Within DFT (LDA), Ga₃AgAs₂Te₂ (P4̄m2, tetragonal) is found to have a computed band gap Eg of 0.0 eV.

Within DFT-HSE06, BiAlZn₂O₆ (R3, rhombohedral) is found to have a computed band gap Eg of 2.3 eV.

Within TM, MgTe (Fm-3m) is found to have a volume per atom of 26 Å³/atom. Measurements on MgTe (P63mc) find a volume of 32.42 Å³/atom (diffraction).

Ga₃Ag₂Ca (P6/mmm, hexagonal) was studied in DFT (LDA), where its ΔHf equals -0.3 eV per atom.